Calculated properties

* tetragonal BaLa₂Zn₃ (space group P4/mmm, No. 123): r2SCAN length of lattice vector a 3.849 Å, lattice parameter c 11.60 Å, density ρ 5.908 g/cm^3, ⟨d_NN⟩ 3.278 Å, shortest interatomic distance 3.211 Å
* cubic V₃Ga₂C (space group P4₁32, No. 213): r2SCAN length of lattice vector a 6.603 Å
* tetragonal Ag₂ZnSnS₄ (silver zinc tin sulfide) (space group I-42m, No. 121), Ag-site Ca, 1 out of 8: r2SCAN length of lattice vector a 5.533 Å, lattice parameter c 12.29 Å, mean dopant–neighbour distance over the 4 closest atoms 2.688 Å, change in average atomic volume 2.533 %
* La2Au4GaSi3 (space group P-4m2), Pb substituting for Si (4-fold site), 1 in 12: r2SCAN length of lattice vector a 4.387 Å, lattice parameter c 10.55 Å, mean dopant–neighbour distance over the 4 closest atoms 2.821 Å, change in average atomic volume 1.946 %
* tetragonal La₂Ru₂GeSi (space group P4mm, No. 99), Si-site Al, 1 out of 4: r2SCAN length of lattice vector a 4.322 Å, lattice parameter c 7.109 Å, mean dopant–neighbour distance over the 4 closest atoms 2.517 Å, change in average atomic volume 1.140 %
* tetragonal Cu₂ZnSnS₄ (copper zinc tin sulfide) (space group I-4, No. 82), Sn-site Au, 1 out of 4: r2SCAN length of lattice vector a 5.416 Å, lattice parameter c 10.72 Å, mean dopant–neighbour distance over the 4 closest atoms 2.426 Å, change in average atomic volume -0.896 %
* gamma-germanium monoselenide: r2SCAN+rVV10 length of lattice vector a 3.751 Å, lattice parameter c 15.58 Å [experiment: GeSe (P63mc): a = 3.73 Å (nanostructure, electron diffraction and STEM)]
* tetragonal CaRhGa₃ (space group I4mm, No. 107): r2SCAN length of lattice vector a 4.227 Å, lattice parameter c 10.66 Å, density ρ 6.141 g/cm^3, ⟨d_NN⟩ 2.589 Å, shortest interatomic distance 2.419 Å
* Al6P5As (space group C222), Ge substituting for Al (next to 4 P), 4.17% Ge: r2SCAN length of lattice vector a 5.500 Å, b-axis lattice constant 16.53 Å, lattice parameter c 5.505 Å
* tetragonal TaMnIr₂ (space group P4/mmm, No. 123): PBEsol length of lattice vector a 3.872 Å, lattice parameter c 3.766 Å
* tetragonal TiPt₈ (space group I4/mmm, No. 139), Pt-site Au (next to 11 Pt and 1 Ti), x_Au = 4.17%: r2SCAN length of lattice vector a 8.370 Å, lattice parameter c 3.915 Å, mean dopant–neighbour distance over the 12 closest atoms 2.812 Å, change in average atomic volume 0.531 %
* SmCd₂, (10-10)-oriented slab, around 9 Å in thickness: PBEsol length of lattice vector a 3.268 Å, b-axis lattice constant 5.054 Å, ⟨d_NN⟩ 3.048 Å, out-of-plane distance between the outermost atoms 7.377 Å
* Mo4Se3Te5 (space group Pm), S substituting for Se (site 1 of 3), 1 in 6: r2SCAN+rVV10 length of lattice vector a 5.964 Å, b-axis lattice constant 3.444 Å, lattice parameter c 13.79 Å, mean dopant–neighbour distance over the 3 closest atoms 2.437 Å, change in average atomic volume -0.815 %
* Au5Cu4Al (space group P4/mmm), Pd substituting for Au (next to 2 Au and 8 Cu), 1 in 20: r2SCAN length of lattice vector a 3.186 Å, lattice parameter c 14.50 Å, mean dopant–neighbour distance over the 10 closest atoms 2.682 Å, change in average atomic volume -0.482 %
* orthorhombic Fe₅Ni₆Ge (space group Immm, No. 71): PBEsol length of lattice vector a 3.525 Å, b-axis lattice constant 7.090 Å, lattice parameter c 10.48 Å, density ρ 8.930 g/cm^3, ⟨d_NN⟩ 2.450 Å, shortest interatomic distance 2.431 Å
* orthorhombic Zr₂TiIr₂In₃ (space group Amm2, No. 38): r2SCAN length of lattice vector a 3.200 Å, b-axis lattice constant 12.97 Å, lattice parameter c 7.456 Å
* monoclinic CoCl₃ (cobalt trichloride) (space group C2/m, No. 12), Co-site Ir, 1 out of 8: r2SCAN+rVV10 length of lattice vector a 5.759 Å, b-axis lattice constant 9.975 Å, lattice parameter c 5.930 Å, mean dopant–neighbour distance over the 6 closest atoms 2.334 Å, change in average atomic volume 1.356 %
* orthorhombic La₂Rh₄GaAs₃ (space group C222, No. 21), Rh-site Pd (site 2 of 3), 1 out of 12: r2SCAN length of lattice vector a 6.121 Å, b-axis lattice constant 6.008 Å, lattice parameter c 10.12 Å, mean dopant–neighbour distance over the 4 closest atoms 2.561 Å, change in average atomic volume 0.682 %
* hexagonal gallium(II) telluride, Te-site Mn, 1 out of 16: r2SCAN+D3(BJ) length of lattice vector a 4.050 Å, lattice parameter c 16.46 Å, mean dopant–neighbour distance over the 3 closest atoms 2.610 Å, change in average atomic volume -4.094 %
* InFeB2O6 (space group R-3), Zn substituting for In, 1 in 4: r2SCAN (remark: not the ground state) length of lattice vector a 4.712 Å, lattice parameter c 14.90 Å, mean dopant–neighbour distance over the 6 closest atoms 2.147 Å, change in average atomic volume -1.812 %
* orthorhombic InGaB₂P₄ (space group Amm2, No. 38), In-site Pb, 1 out of 4: r2SCAN length of lattice vector a 3.538 Å, b-axis lattice constant 7.109 Å, lattice parameter c 10.77 Å, mean dopant–neighbour distance over the 4 closest atoms 2.540 Å, change in average atomic volume 0.643 %
* delafossite copper indium oxide, In-site Re, 1 out of 7: r2SCAN length of lattice vector a 3.313 Å, lattice parameter c 17.31 Å, mean dopant–neighbour distance over the 6 closest atoms 2.047 Å, change in average atomic volume 0.269 %
* φ-AgIn₂, In-site Ta, 1 out of 16: r2SCAN length of lattice vector a 6.853 Å, lattice parameter c 5.632 Å, mean dopant–neighbour distance over the 15 closest atoms 3.285 Å, change in average atomic volume -2.053 %
* orthorhombic Sr₂Pt₃AuGa₄ (space group C222, No. 21), Ga-site Al (site 1 of 3), 1 out of 12: r2SCAN length of lattice vector a 6.303 Å, b-axis lattice constant 6.431 Å, lattice parameter c 9.972 Å, mean dopant–neighbour distance over the 4 closest atoms 2.544 Å, change in average atomic volume -0.049 %
* C54 titanium disilicide, Ti-site Ca, 1 out of 12: r2SCAN length of lattice vector a 4.818 Å, b-axis lattice constant 8.304 Å, lattice parameter c 8.634 Å, mean dopant–neighbour distance over the 10 closest atoms 2.811 Å, change in average atomic volume 3.126 %
* NiAs-type IrSn, Sn-site Zr, x_Zr = 6.25%: r2SCAN length of lattice vector a 3.996 Å, lattice parameter c 5.632 Å, mean dopant–neighbour distance over the 6 closest atoms 2.745 Å, change in average atomic volume 0.324 %
* In3GaAl3P7 (space group R3m): r2SCAN length of lattice vector a 3.997 Å, lattice parameter c 68.76 Å
* L12 CoPt₃, Pt-site Ga, x_Ga = 16.7%: PBEsol length of lattice vector a 3.812 Å, mean dopant–neighbour distance over the 12 closest atoms 2.696 Å, change in average atomic volume -1.545 %
* trigonal Ta₆NbVC₄ (space group P3m1, No. 156): r2SCAN length of lattice vector a 3.094 Å, lattice parameter c 19.55 Å
* tetragonal CuCd₂GaTe₄ (space group I-42m, No. 121): r2SCAN length of lattice vector a 6.257 Å, lattice parameter c 12.72 Å
* Mg2CdHgTe4 (space group Amm2): r2SCAN length of lattice vector a 4.622 Å, b-axis lattice constant 9.239 Å, lattice parameter c 12.95 Å
* hexagonal LaScCu₄ (space group P6/mmm, No. 191): r2SCAN length of lattice vector a 4.248 Å, lattice parameter c 6.908 Å, density ρ 6.738 g/cm^3, ⟨d_NN⟩ 2.640 Å, shortest interatomic distance 2.452 Å